Computed values

r²SCAN predicts that ordered LiAlSe0.5S1.5 (C2) has an average volume per atom of 20.6 Å^3/atom. PBEsol predicts that ordered Hf0.25Ti0.75S2 (R-3m) (remark: doubtful: the cell and its end members may not have kept one structure) has an enthalpy of mixing ΔH_mix from the Fd-3m end members TiS2 and HfS2 of 9.055 meV per atom. r²SCAN gives ordered Cd0.5Zn0.5GeAs2 (I-4) an average volume per atom of 23.9 Å^3/atom. r²SCAN predicts that ZrAl3-type Pd3In (I4/mmm) (+2% biaxial strain in the (100) plane) has a strain energy of 6.646 meV per atom and an average in-plane normal stress (+ tensile, − compressive) of 3.107 GPa. LDA predicts that Mg2ZrO4 (Pbam) has a CBM effective mass of 1.13 mₑ. DD-r2SCANH predicts that AgNbO3 (R-3c) has a calculated direct band gap of 2.418 eV. Experiment gives AgNbO3 (Pbcm) a band gap of 2.8 eV (polycrystal, UV-vis absorption). PBEsol predicts that GaNbO4 (C2/m) has a Debye temperature ΘD from the average sound velocity of 511.4 K. r²SCAN predicts that Fr2GeCl4 (I4/mmm) (remark: doubtful: two programs disagree under PBEsol) has a mean clamped-ion dielectric constant of 3.825 and an orientationally averaged refractive index in the long-wavelength limit of 1.956. PBEsol gives ordered Cd0.5Hg0.5Se0.25Te0.75 (Pmm2) a formation energy from the elements of -0.28 eV atom⁻¹. LDA predicts that ScMoB2 (Amm2) has an average volume per atom of 11.0 Å^3/atom. r2SCAN+rVV10 predicts that LaNiCuSi2 (I-4m2) has a mean density of states in a window of roughly ±0.2 eV centred on EF of 0.419 states/eV per atom. HISS predicts that LaY5Mo2O12 (P1) has a calculated electronic band gap of 3.78 eV. r²SCAN predicts that HgBiP (R3m) (remark: doubtful: it relaxed to a cell whose proportions differ from the given one's by over 8%) has an average volume per atom of 30.4 Å^3/atom. HSE06 gives InBiS2 (C2/m) (at 2 GPa) a mean density of states in a window of roughly ±0.4 eV centred on EF of 0.120 states/eV per atom. r2SCAN+D3(BJ) gives SbSeCl (C2/m) a calculated direct band gap of 1.690 eV. PBEsol predicts that ordered Pb2SnSe0.5Te2.5 (P3m1) has a formation energy from the elements of -0.37 eV atom⁻¹. PBEsol+D3(BJ) predicts that NaYOsH6 (F-43m) (remark: doubtful) has a direction-averaged hole mass mh (harmonic mean) of 6.530 mₑ. HSEsol predicts that MgHf2C (R-3m) has an average volume per atom of 17.7 Å^3/atom. PET-OMat-S (machine-learned potential) gives LaAuZnP2 (P3m1) a formation energy from the elements of -0.75 eV atom⁻¹. r2SCAN+D3(BJ) gives Y2ZrScP2 (Immm) (+0.8% biaxial strain in the (001) plane) an average volume per atom of 20.7 Å^3/atom. r2SCAN+rVV10 predicts that HfMoSe4 (C2/m) has a net magnetization of 0.34 μB/atom. r²SCAN predicts that Ba4S3O (C2/m) (remark: without LO-TO splitting) has a highest optical phonon frequency at Γ of 283 cm⁻¹. AM05 gives Mn2ZnGaGe2 (Cmcm) a mean density of states in a window of roughly ±0.4 eV centred on EF of 0.449 states/eV per atom, a spin polarization near EF of -18.16 % and a largest on-site spin moment of 2.102 μB. optB88-vdW predicts that Al5P2As2Bi (R3m) has an elastic modulus C44 of 32.41 GPa, a Poisson's ratio (Voigt–Reuss–Hill average) of 0.258, a longitudinal sound velocity vl (polycrystalline) of 5.420 km s⁻¹, a polycrystalline shear wave velocity of 3.097 km s⁻¹ and a Debye temperature ΘD from the average sound velocity of 354.9 K. DD-r2SCANH gives LuH2Cl (R-3m) (on the lattice of LuH2Br) a calculated direct band gap of 3.686 eV. PET-OMat-S (machine-learned potential) gives Ag2HgSiSe3Te (Cm) (-0.75% biaxial strain in the (001) plane) a strain energy of 0.377 meV per atom and an average in-plane normal stress (+ tensile, − compressive) of -0.308 GPa. PBEsol gives Rb2MnBr4 (I4/mmm) (remark: not the ground state) a largest on-site spin moment of 4.484 μB. PET-MAD-S 1.6 (machine-learned potential) gives HfAuAl (P-6m2) a polycrystalline shear modulus in the Voigt-Reuss-Hill approximation of 65.36 GPa, a modulus of elasticity (Hill average) of 170.3 GPa, a total-energy difference E − E_F-43m of -70.03 meV per atom, a Poisson's ratio (Voigt–Reuss–Hill average) of 0.302, a longitudinal sound velocity vl (polycrystalline) of 4.308 km s⁻¹ and a polycrystalline shear wave velocity of 2.292 km s⁻¹. LDA gives WMoRu3Ag3 (Amm2) an average volume per atom of 14.7 Å^3/atom. HSE06 predicts that Nb3CrC4 (Pm-3m) has a K0 of 307 GPa. HSEsol predicts that ordered Si0.5Ge0.5 (Pmma) has a calculated direct band gap of 1.107 eV. PBEsol predicts that MgAg2GeO4 (I-4) has a formation energy from the elements of -1.33 eV atom⁻¹.